Calculated properties

DFT-HSE06 predicts that Mg2YPd2 (I4/mmm) (on the lattice of Mg2YNi2) (remark: without LO-TO splitting) has a maximum zone-center phonon frequency (no LO-TO splitting) of 371 1/cm.

SevenNet-0 (machine-learned potential) predicts that B2 FeAl (remark: without LO-TO splitting) has a maximum zone-center phonon frequency (no LO-TO splitting) of 228 1/cm.

DFT-PBEsol predicts that Al2Se2Te (I4_1md) (-4.5% uniaxial deformation along [100], cell otherwise fixed) (remark: without LO-TO splitting) has a maximum zone-center phonon frequency (no LO-TO splitting) of 436 1/cm.

PET-OMat-S (machine-learned potential) predicts that Ag3Ga (Pm-3m) (+1.6% (111) biaxial strain) (remark: without LO-TO splitting) has a maximum zone-center phonon frequency (no LO-TO splitting) of 146 1/cm.

DFT-HSE06 predicts that HfZn3 (Pm-3m) (remark: without LO-TO splitting) has a maximum zone-center phonon frequency (no LO-TO splitting) of 189 1/cm.

As measured, unstrained AgNCO (P21/m) has a highest zone-centre phonon of 2152 cm⁻¹ (powder, FT-IR absorption). rVV10 gives AgNCO (P2_1/m) (-4.5% uniaxial deformation along [100], cell otherwise fixed) (remark: without LO-TO splitting) a maximum zone-center phonon frequency (no LO-TO splitting) of 2167 1/cm.

DFT-PBEsol predicts that Pt5Au (P4/mmm) ((001) in-plane biaxial strain of +2.4%, no out-of-plane cell relaxation) (remark: without LO-TO splitting) has a maximum zone-center phonon frequency (no LO-TO splitting) of 170 1/cm.

DFT-PBEsol predicts that CdCuOS (P4/nmm) (+0.75% biaxial strain in the (100) plane) (remark: without LO-TO splitting) has a maximum zone-center phonon frequency (no LO-TO splitting) of 580 1/cm.

PET-OMat-S (machine-learned potential) gives L21 MnIr2Al (remark: without LO-TO splitting) a maximum zone-center phonon frequency (no LO-TO splitting) of 311 1/cm.

SevenNet-l3i5 (machine-learned potential) predicts that Sr4As2ClBr (P2/m) (remark: without LO-TO splitting) has a maximum zone-center phonon frequency (no LO-TO splitting) of 156 1/cm.

DFT-r2SCAN predicts that PtPdNi4 (F-43m) (with the lattice vectors of MnPdNi4) (remark: without LO-TO splitting) has a maximum zone-center phonon frequency (no LO-TO splitting) of 382 1/cm.

PET-MAD-S 1.6+D3(BJ) (machine-learned potential) predicts that MgZnSi2Sb3P (P1) (+1.6% uniaxial deformation along [001], cell otherwise fixed) (remark: without LO-TO splitting) has a maximum zone-center phonon frequency (no LO-TO splitting) of 420 1/cm.

DFT-r2SCAN gives Hf2ZrCN2 (P3m1) (ε_[11-20] = -1.5%, uniaxial) (remark: without LO-TO splitting) a maximum zone-center phonon frequency (no LO-TO splitting) of 615 1/cm.

MACE-MPA-0 (machine-learned potential) gives Pb3Nb2O8 (R-3m) (remark: without LO-TO splitting) a maximum zone-center phonon frequency (no LO-TO splitting) of 816 1/cm.

DFT-HSE06 gives Sr2CAs2ClBr (Cm) (-1.5% uniaxial strain along [010]) (remark: without LO-TO splitting) a maximum zone-center phonon frequency (no LO-TO splitting) of 1118 1/cm.

MACE-MPA-0 (machine-learned potential) gives MgPdCuSi (F-43m) (remark: without LO-TO splitting) a maximum zone-center phonon frequency (no LO-TO splitting) of 279 1/cm.